DFT results

r2SCAN+rVV10 gives Sr2HfRuO6 (space group C2/m) a computed energy band gap of 0.0 eV.

PBE0@PBE gives K$_{2}$Ca$_{2}$Cl$_{5}$Br (space group Cmmm, #65) a computed energy band gap of 6.5 eV.

DFT (PBE) predicts that VSnTe4 (space group P2/m) (remark: not the ground state) has a computed energy band gap of 0.0 eV.

DFT (LDA) predicts that ordered AlAs$_{0.75}$P$_{0.25}$ (space group P$\bar{4}$3m, #215) has a computed energy band gap of 1.4 eV.

DFT (PBEsol) predicts that Na$_{2}$GeO$_{2}$ (space group C2/c, #15) has a computed energy band gap of 1.5 eV.

HSEsol predicts that the hafnium zirconium tin oxide HfZrSn$_{2}$O$_{8}$ (space group P$\bar{4}$m2, #115) has a computed energy band gap of 4.8 eV.

HSEsol gives In$_{5}$P$_{2}$AsBi$_{2}$ (space group Cm, #8) (cell parameters taken from In$_{5}$P$_{2}$AsSb$_{2}$) a computed energy band gap of 0.0 eV.

RPBE gives ordered Sn$_{0.25}$Ge$_{0.75}$ (space group P$\bar{6}$m2, #187) a computed energy band gap of 0.0 eV.

As measured, unstrained SiO2 (amorphous, fused silica) has a band gap of 8.9 eV. GW (G0W0 from PBE) predicts that beta-cristobalite SiO$_{2}$ (space group I$\bar{4}$2d, #122) (biaxial ε$_{∥}$ = -0.5%, (001) plane) has a computed energy band gap of 8.9 eV.

Experimentally, CsCuBr3 (C2221) has a band gap of 1.8 eV (orthorhombic, face-sharing octahedral dimers, powder, 300 K, diffuse reflectance UV-Vis). DFT (PBE) predicts that the cesium copper bromide CsCuBr$_{3}$ (space group C222$_{1}$, #20) has a computed energy band gap of 0.3 eV.

PBEsol0 gives the strontium zirconium lead oxide Sr$_{2}$ZrPbO$_{6}$ (space group Amm2, #38) (cell parameters taken from Sr$_{2}$ZrTiO$_{6}$) a computed energy band gap of 3.6 eV.

DFT (LDA) gives GeSb$_{2}$Te$_{4}$ (space group R3m, #160) a computed energy band gap of 0.2 eV.

Experimentally, SrTiO3 (Pm-3m) has a band gap of 3.2 eV (powder, photoelectrochemical photocurrent spectrum). hybrid DFT (HSE06) gives the strontium titanium oxide SrTiO$_{3}$ (space group P4mm, #99) a computed energy band gap of 3.4 eV.

DFT (PBEsol) predicts that La$_{2}$MoSbSe$_{2}$ (space group P$\bar{4}$m2, #115) (under 3 GPa pressure) has a computed energy band gap of 0.0 eV.

DFT (LDA) gives CdHgSSe (space group P3m1) (-0.75% uniaxial strain along [11-20]) a computed energy band gap of 0.0 eV.

DFT (r2SCAN) gives β-Na$_{3}$SbS$_{4}$ a computed energy band gap of 2.4 eV.